Simulation summary

r²SCAN predicts that weberite-type La$_{3}$O$_{7}$Ta (-1% [100] uniaxial strain) has a unit-cell parameter a of 11.09 Å, a b-axis lattice constant of 7.612 Å, a unit-cell parameter c of 7.806 Å, a mass density of 7.155 g/cc, a mean nearest-neighbour (NN) spacing of 2.158 Å and a shortest Ta nearest-neighbour distance of 1.989 Å.
r²SCAN predicts that TiGeSi (space group Imm2) has a unit-cell parameter a of 3.024 Å, a b-axis lattice constant of 3.474 Å, a unit-cell parameter c of 8.549 Å, a mass density of 5.493 g/cc and a mean nearest-neighbour (NN) spacing of 2.694 Å.
r²SCAN predicts that Si2CGe (space group P-4m2) (at 7.5 GPa) has a unit-cell parameter a of 3.382 Å, a unit-cell parameter c of 4.990 Å, a mass density of 4.096 g/cc, a mean nearest-neighbour (NN) spacing of 2.034 Å, a shortest Si nearest-neighbour distance of 1.955 Å and a longest Si–neighbour distance in the first coordination sphere of 1.955 Å.
r²SCAN gives CuFr$_{5}$O$_{2}$Po (space group P4/mmm) a unit-cell parameter a of 6.146 Å, a unit-cell parameter c of 9.737 Å, a mass density of 6.410 g/cc, a mean nearest-neighbour (NN) spacing of 2.770 Å, a shortest O nearest-neighbour distance of 1.791 Å and a longest O–neighbour distance in the first coordination sphere of 1.791 Å.
r²SCAN gives Sr3Mg2Cu2As4 (space group P-3m1) a unit-cell parameter a of 4.317 Å, a unit-cell parameter c of 15.98 Å, a mass density of 4.753 g/cc and a mean nearest-neighbour (NN) spacing of 2.737 Å.
HSE06 predicts that 2H-barium nickelate (-1% [0001] uniaxial strain) has a unit-cell parameter a of 5.654 Å, a unit-cell parameter c of 4.727 Å, a mass density of 6.194 g/cc, a mean nearest-neighbour (NN) spacing of 2.047 Å, a shortest Ni nearest-neighbour distance of 1.851 Å and a longest Ni–neighbour distance in the first coordination sphere of 1.851 Å. Measurements on unstrained BaNiO3 (P63/mmc) find a = 5.629, c = 4.811 Å (diffraction).
HSE06 predicts that KAgZn3O4 (space group Cm) (+2.4% biaxial strain in the (010) plane) has a unit-cell parameter a of 12.28 Å, a b-axis lattice constant of 3.270 Å, a unit-cell parameter c of 8.674 Å, a mass density of 5.318 g/cc, a mean nearest-neighbour (NN) spacing of 2.071 Å and a shortest Ag nearest-neighbour distance of 2.236 Å.
HSE06 gives Ca$_{2}$N$_{4}$SeSr$_{6}$ (space group R3m) ((0001)-plane biaxial strain: +1.6%) a unit-cell parameter a of 7.890 Å, a unit-cell parameter c of 19.72 Å, a mass density of 3.470 g/cc, a mean nearest-neighbour (NN) spacing of 2.585 Å, a shortest Ca nearest-neighbour distance of 2.500 Å and a longest Ca–neighbour distance in the first coordination sphere of 2.700 Å.
r²SCAN predicts that ZrIr7 (space group Fm-3m) has a unit-cell parameter a of 7.794 Å, a mass density of 20.16 g/cc and a mean nearest-neighbour (NN) spacing of 2.756 Å.
r²SCAN gives CGeSn$_{2}$ (space group P6$_{3}$mc) a unit-cell parameter a of 3.923 Å, a unit-cell parameter c of 13.21 Å, a mass density of 6.072 g/cc, a mean nearest-neighbour (NN) spacing of 2.330 Å, a shortest Ge nearest-neighbour distance of 2.535 Å and a longest Ge–neighbour distance in the first coordination sphere of 2.633 Å.
r²SCAN predicts that Al$_{4}$Sc$_{5}$Y (space group P4/mmm) has a unit-cell parameter a of 3.371 Å, a unit-cell parameter c of 18.63 Å, a mass density of 3.307 g/cc and a mean nearest-neighbour (NN) spacing of 2.971 Å.
r²SCAN predicts that tetragonal yttrium niobate (space group I4$_{1}$/a) ((001)-plane biaxial strain: +2.4%) has a unit-cell parameter a of 5.323 Å, a unit-cell parameter c of 10.82 Å, a mass density of 5.324 g/cc, a mean nearest-neighbour (NN) spacing of 1.962 Å, a shortest Y nearest-neighbour distance of 2.368 Å and a longest Y–neighbour distance in the first coordination sphere of 2.407 Å. As measured, unstrained YNbO4 (fergusonite, tetragonal, I41/a) has a density of 5.7 g/cm³ (natural mineral). As measured, unstrained YNbO4 (fergusonite-(Y), scheelite type, I41/a) has a = 5.16, c = 10.89 Å.
HSE06 gives O$_{5}$Sc$_{2}$Sr$_{2}$ (space group C2/m) a unit-cell parameter a of 11.53 Å, a b-axis lattice constant of 4.126 Å, a unit-cell parameter c of 6.097 Å, a mass density of 4.299 g/cc, a mean nearest-neighbour (NN) spacing of 2.109 Å and a conventional unit-cell parameter β of 113.2 deg.
HSE06 predicts that Bi$_{2}$O$_{6}$Sr (space group P$\bar{3}$1m) has a unit-cell parameter a of 5.541 Å, a unit-cell parameter c of 5.392 Å, a mass density of 6.967 g/cc, a mean nearest-neighbour (NN) spacing of 2.148 Å, a shortest Sr nearest-neighbour distance of 2.573 Å and a longest Sr–neighbour distance in the first coordination sphere of 2.573 Å. In the lab, it shows a = 5.541, c = 5.34 Å (diffraction).
r²SCAN predicts that MgNZr$_{3}$ (space group Pmmm) has a unit-cell parameter a of 3.330 Å, a b-axis lattice constant of 4.427 Å, a unit-cell parameter c of 6.490 Å, a mass density of 5.416 g/cc, a mean nearest-neighbour (NN) spacing of 2.435 Å and a shortest Zr nearest-neighbour distance of 2.213 Å.
PBEsol predicts that BGaTi (space group P$\bar{6}$m2) ((0001)-plane biaxial strain: -0.5%) has a unit-cell parameter a of 3.503 Å, a unit-cell parameter c of 3.348 Å, a mass density of 5.994 g/cc, a mean nearest-neighbour (NN) spacing of 2.223 Å, a shortest Ti nearest-neighbour distance of 2.625 Å and a longest Ti–neighbour distance in the first coordination sphere of 2.625 Å.
r²SCAN predicts that cubic zinc telluride has a unit-cell parameter a of 6.114 Å, a mass density of 5.609 g/cc, a mean nearest-neighbour (NN) spacing of 2.647 Å and an average distance from Zn to its 4 nearest neighbors of 2.647 Å. When it is measured, a = 6.104 Å (300 K) and the density is 5.72 g/cm³.
r²SCAN predicts that titanium arsenide (TiAs) (space group P6$_{3}$/mmc) has a unit-cell parameter a of 3.641 Å, a unit-cell parameter c of 12.04 Å, a mass density of 5.902 g/cc, a mean nearest-neighbour (NN) spacing of 2.560 Å, a shortest Ti nearest-neighbour distance of 2.534 Å and a longest Ti–neighbour distance in the first coordination sphere of 2.639 Å. Experiment gives it a = 3.64, c = 12.05 Å (B_i).
r²SCAN+rVV10 gives WO2 (space group I4/mmm) (remark: doubtful) a unit-cell parameter a of 3.457 Å and a unit-cell parameter c of 4.900 Å.
PBEsol gives KLiMgTe$_{2}$ (space group I$\bar{4}$m2) a unit-cell parameter a of 4.499 Å, a unit-cell parameter c of 14.85 Å, a mass density of 3.596 g/cc and a mean nearest-neighbour (NN) spacing of 2.995 Å.
r²SCAN gives BaGaPtSn$_{2}$ (space group Fmm2) a unit-cell parameter a of 6.760 Å, a b-axis lattice constant of 6.785 Å, a unit-cell parameter c of 11.00 Å, a mass density of 8.418 g/cc, a mean nearest-neighbour (NN) spacing of 2.774 Å and an average distance from Ba to its 17 nearest neighbors of 3.651 Å.
HSE06 predicts that Zn4SSeTe2 (space group Cm) (-3% uniaxial strain along [010]) has a unit-cell parameter a of 13.79 Å, a b-axis lattice constant of 4.021 Å, a unit-cell parameter c of 7.257 Å, a mass density of 5.249 g/cc, a mean nearest-neighbour (NN) spacing of 2.452 Å and a shortest Te nearest-neighbour distance of 2.583 Å.
r²SCAN gives Mg2HgZnTe4 (space group P-4m2) a unit-cell parameter a of 4.526 Å, a unit-cell parameter c of 12.84 Å, a mass density of 5.210 g/cc and a mean nearest-neighbour (NN) spacing of 2.755 Å.
r²SCAN predicts that GeSi$_{4}$Sn$_{3}$ (space group P$\bar{4}$3m) has a unit-cell parameter a of 5.901 Å, a mass density of 4.372 g/cc and a mean nearest-neighbour (NN) spacing of 2.506 Å.